Calculated properties

crystal; space group; case; theory; atomic volume [Å^3/atom]; experiment
MnPd2In; Fm-3m; +1.5% biaxial strain in the (001) plane; SOGGA; 15.5; -
TaW2Cr; Imm2; -; optPBE-vdW; 15.6; -
Ba2TiPdO6; Fm-3m; -; rSCAN; 12.8; -
LaAg2SnGe; I4mm; -; HISS; 22.7; -
InAl5AsSb5; P3m1; -; r2SCAN meta-GGA; 29.3; -
BaSr2Mg2O5; C2/m; -; DFT-LDA; 14.3; -
AgCuCdSnSeS3; P1; under biaxial strain of -3% in the (010) plane; HSE06 hybrid DFT; 23.3; -
half-Heusler YPdSb; -; -; rSCAN; 23.6; -
HfPd4Au; F-43m; -; HSE06 hybrid DFT; 16.4; -
L21 TiCu2Al; -; -; vdW-DF3-opt2; 13.3; volume = 13.66 Å³/atom (diffraction)
Hf2RuAl3; R-3m; -; DFT (PBEsol); 16.4; -
IrInO4; I41md; -; rev-vdW-DF2; 12.0; -